formula & symmetry & system & method & bulk modulus [GPa] & measured \\
\hline
In3AlP3Bi & Cm & - & PET-OMat-S+D3(BJ) (machine-learned potential) & 56 & - \\
Hf4AuC2As & P-6m2 & - & PET-OMat-S (machine-learned potential) & 163 & - \\
SrAlGaS$_4$ & I222, no. 23 & - & PET-OMat-S (machine-learned potential) & 36 & - \\
ZrCu$_5$P & P4/mmm, no. 123 & - & HSE & 113 & - \\
Pd3Pt3Ag2 & P2/m & - & PET-OMAD-S (machine-learned potential) & 195 & - \\
Sc$_2$SbO$_2$ & I4/mmm, no. 139 & - & GGA-PBEsol & 90 & - \\
Al$_2$CO & P-4m2, no. 115 & - & PET-OMAD-S (machine-learned potential) & 139 & - \\
CuScCl$_4$ & I-4, no. 82 & - & GGA-PBEsol & 6 & - \\
NbZn$_2$ & P6/mmm, no. 191 & - & GGA-PBEsol & 151 & - \\
Cu$_2$HgCl$_3$I & P1, no. 1 & - & GFN1-xTB (tight binding) & 19 & - \\
RbKPdBr$_4$ & Pmmm, no. 47 & - & PET-OMAD-S+D3(BJ) (machine-learned potential) & 15 & - \\
TiMnRu$_2$ & P4/mmm, no. 123 & - & GGA-PBEsol & 235 & - \\
BaSrPdAg & Amm2 & - & SevenNet-l3i5 (machine-learned potential) & 31 & - \\
TaRh$_2$Zn & I4/mmm, no. 139 & - & PET-OMAD-S (machine-learned potential) & 226 & - \\
ordered WSi$_{0.5}$Ge$_{0.5}$ & Pmmm, no. 47 & - & HSE & 226 & - \\
AuScO$_2$ & R-3m, no. 166 & - & MACE-MPA-0 (machine-learned potential) & 126 & - \\
CaTaN$_2$ & R-3m, no. 166 & - & HSE & 217 & - \\
KGaSi & P-6m2, no. 187 & - & GGA-PBEsol & 35 & - \\
LiCaN & P4$_2$/mmc, no. 131 & - & PET-MAD-S 1.6 (machine-learned potential) & 67 & - \\
PtAg$_8$ & I4/mmm, no. 139 & - & GGA-PBEsol & 133 & - \\
ordered InTe$_{0.25}$Se$_{0.25}$S$_{0.5}$ & R3m, no. 160 & - & HSE06+D3(BJ) & 34 & - \\
ordered Cd$_{0.2}$Hg$_{0.4}$Zn$_{0.4}$S & I-4m2, no. 119 & - & MACE-MPA-0 (machine-learned potential) & 57 & - \\
SrScIn & P4/nmm, no. 129 & - & PET-OMAD-S (machine-learned potential) & 34 & - \\
GaAl$_2$N$_2$P & P2$_1$, no. 4 & - & GGA-PBEsol & 148 & - \\
CuAuIn$_4$ & P4/mmm, no. 123 & - & r²SCAN & 71 & - \\
rhombohedral BaTiO$_3$ & - & under 16 GPa pressure & GGA-PBEsol & 249 & BaTiO3 (rhombohedral perovskite, R3m): bulk modulus 124 GPa (175 K, high-pressure neutron powder diffraction) \\
Cs$_2$SnCd$_2$Te$_4$ & C2/m, no. 12 & - & GGA-PBEsol & 21 & - \\
TiV$_2$CN$_2$ & I4mm, no. 107 & - & PET-OMAD-S (machine-learned potential) & 272 & - \\
Pb$_4$SnTe$_5$ & Immm, no. 71 & - & PET-OMat-S (machine-learned potential) & 37 & - \\
calcite-type GaBO$_3$ & - & - & GGA-PBEsol & 203 & - \\
Mo$_6$PtCu & Pm-3, no. 200 & - & EAM (force field) & 225 & - \\
Cd3PCl3 & Pm & - & HSE & 20 & - \\